Q: What does r²SCAN give for Cs3PS3 (R3m) (+1.5% uniaxial strain along [1-100], other dimensions held)?
A: The strain energy Es is 0.474 meV atom⁻¹ and the applied uniaxial stress (σ > 0 for tension) is 0.285 GPa.

Task: estimate the r2SCAN+SOC result for NaCl-type chromium monocarbide.
Answer: total magnetic moment per atom 0.93 μ_B/atom

Q: What does r²SCAN give for AlBN₂ (P4̄m2, tetragonal)?
A: The cell length a is 2.801 Å, the cell length c is 4.112 Å, the ρ is 3.386 g cm⁻³, the mean nearest-neighbour (NN) spacing is 1.695 Å, the shortest B nearest-neighbour distance is 1.649 Å and the maximum first-shell B–neighbour separation r_max is 1.649 Å.

Q: What does PBEsol give for the strontium lead sulfide SrPb₃S₄ (R3̄m, rhombohedral) (uniaxial strain ε = -0.5% along [11̄00])?
A: The strain energy Es is 0.129 meV atom⁻¹ and the applied uniaxial stress (σ > 0 for tension) is -0.317 GPa.

Task: estimate the r²SCAN result for zinc blende SiGe (F4̄3m, cubic) (remark: without LO-TO splitting).
Answer: highest optical phonon frequency at Γ 416 cm^-1
Experiment gives Si0.5Ge0.5 (diamond-type random alloy, Fd-3m) a highest zone-centre phonon of 490 cm⁻¹ (film, 300 K, Raman scattering).

Task: estimate the r²SCAN result for RaSrSTe (R3m, rhombohedral) (uniaxial strain ε = +2% along [0001]) (remark: without LO-TO splitting).
Answer: highest optical phonon frequency at Γ 178 cm^-1

Task: estimate the SevenNet-l3i5+D3(BJ) (machine-learned potential) result for La₂SeO₅ (Aem2, orthorhombic).
Answer: frequency of the lowest Γ-point optical mode (negative values denote imaginary frequencies) -52.73 cm^-1

Q: What does r²SCAN give for ScTaO4 (C2/c) (-2.4% biaxial strain in the (001) plane)?
A: The strain energy Es is 11.08 meV atom⁻¹ and the avg. in-plane stress (+ = tension) is -7.012 GPa.

Q: What does PBEsol give for Au2In2Sb (P-3m1) (remark: without LO-TO splitting)?
A: The highest optical phonon frequency at Γ is 137 cm^-1.

Task: estimate the r²SCAN result for B2NP (P3m1).
Answer: average volume per atom 8.8 A^3/atom

Task: estimate the r2SCAN-L result for Sr₂HgO₂Br₂ (C2/m, monoclinic).
Answer: average volume per atom 23.7 A^3/atom

Q: What does optB88-vdW give for the yttrium scandium indium nitride YScIn₂N₄ (R3̄m, rhombohedral) (P = 5 GPa)?
A: The calculated smallest direct gap is 2.226 eV.

Task: estimate the r²SCAN result for the Zr-Ga compound Zr₂Ga (P6₃/mmc, hexagonal).
Answer: electrical resistivity at 300 K 61.1 μΩ cm

Q: What does HSE06 give for sodium hexachlorozirconate (I4/m, tetragonal)?
A: The calculated electronic band gap is 4.86 eV.

Task: estimate the PET-OMAD-S (machine-learned potential) result for Hf2RuN3 (Immm).
Answer: frequency of the lowest Γ-point optical mode (negative values denote imaginary frequencies) -102.3 cm^-1

Task: estimate the r2SCAN+D3(BJ) result for V2MoS5Te (P3m1).
Answer: formation energy -0.94 eV per atom